First-principles data

crystal & symmetry & system & measured & method & remark & result \\
\hline
Zn2HgSTe2 & Imm2 & - & - & DFT-r2SCAN & - & volume 27.5 Å³/atom \\
LaZnGa & P63/mmc & - & - & DFT-HSE06 & - & theoretical band gap 0.00 eV \\
YIn2AlN4 & Pm & - & - & DFT-r2SCAN & - & energy of formation -0.82 eV/atom \\
KBeP & P-6m2 & - & - & DFT-r2SCAN & - & density 2.106 g/cm³; mean distance to the nearest neighbour 2.559 Å; lattice constant a 3.735 Å; lattice constant c 5.161 Å; mean distance from the K site to its 12 nearest neighbours 3.363 Å \\
YHfNbO6 & P-31c & - & - & DFT-HSE06 & - & theoretical smallest direct gap 5.250 eV \\
NbRuZn & P63/mmc & - & - & DFT-PBEsol & - & resistivity times mean free path, ρλ (along c) 5.827 10⁻¹⁶ Ω m² \\
alpha-NaFeO2-type SrHfN2 & - & - & - & PET-MAD-S 1.6 (machine-learned potential) & - & volume 14.1 Å³/atom \\
Sc2MnOs2Sn & P-3m1 & - & - & DFT-r2SCAN & without LO-TO splitting & top optical phonon 274 cm-1 \\
BaSrPtGa & R3m & - & - & DFT-PBEsol & - & resistivity times mean free path, ρλ (mean over directions) 19.40 10⁻¹⁶ Ω m²; resistivity times mean free path, ρλ (in the basal plane) 16.91 10⁻¹⁶ Ω m²; Poisson's ratio (Hill average) 0.336; longitudinal speed of sound in a polycrystal 2.278 km/s; transverse speed of sound in a polycrystal 1.132 km/s; elastic Debye temperature 116.2 K \\
ordered Mg0.5Zn0.5Hf0.5Ti0.5N2 & P2/m & - & - & N12 & - & volume 10.2 Å³/atom \\
Pt3VSe2Te6 & P3m1 & - & - & rVV10 & - & volume 26.0 Å³/atom \\
RbCd2BO3Br2 & R32 & - & - & DFT-PBEsol & doubtful: two programs disagree under PBEsol & birefringence (extraordinary less ordinary index) 0.037 \\
Zr4Ge2CN & P-3m1 & - & - & r2SCAN+SOC & - & volume 16.2 Å³/atom \\
ZrNiAgAl & P-3m1 & - & - & EAM (force field) & - & lowest optical phonon at the zone centre (negative if imaginary) 75.13 cm⁻¹ \\
ordered Sb2S2.5Te0.5 & C2/m & - & - & DFT-r2SCAN & - & density of states within about 0.2 eV of the Fermi level 0.044 states/eV per atom \\
tellurium (Te) & Pm-3m & - & Te (P3221): volume = 33.77 Å³/atom (diffraction) & DFT-HSE06 & - & volume 31.5 Å³/atom \\
TiMo2VSi4 & Pmm2 & - & - & r2SCAN+D3(BJ)+SOC & - & density of states within about 0.2 eV of the Fermi level 0.518 states/eV per atom \\
Cu2Al & I4/mmm & lattice fixed to that of Au2Al & - & SevenNet-0 (machine-learned potential) & without LO-TO splitting & top optical phonon 118 cm-1 \\
Ir2CdGa & Cmmm & - & - & PET-OMat-S (machine-learned potential) & - & highest zone-centre vibration of the computed cell 224.8 cm⁻¹ \\
SiGe4C & P3m1 & +2.25% uniaxial strain along [1-100] & - & DFT (LDA) & without LO-TO splitting & top optical phonon 652 cm-1 \\
K2TlIn3Br6 & C2 & - & - & DFT-PBEsol & - & mean electronic relative permittivity 4.825; long-wavelength refractive index (mean over directions) 2.197 \\
tantalum pentoxide (Ta2O5) & C2/m & - & Ta2O5 (phase not stated): static permittivity = 26 & DFT-PBEsol & doubtful: a label or description may not fit the structure that was computed & static permittivity 16.4 \\
TiSi2-type RuAl2 & - & ε_[010] = -1.5%, uniaxial & - & DFT (LDA) & without LO-TO splitting & top optical phonon 473 cm-1 \\
TiVCo2Bi2 & P-4m2 & lattice fixed to that of TiVCo2Sb2 & - & r2SCAN+rVV10 & - & density of states within about 0.2 eV of the Fermi level 0.393 states/eV per atom; spin polarisation near the Fermi level 98.86 %; largest spin moment on one atom 1.568 μB \\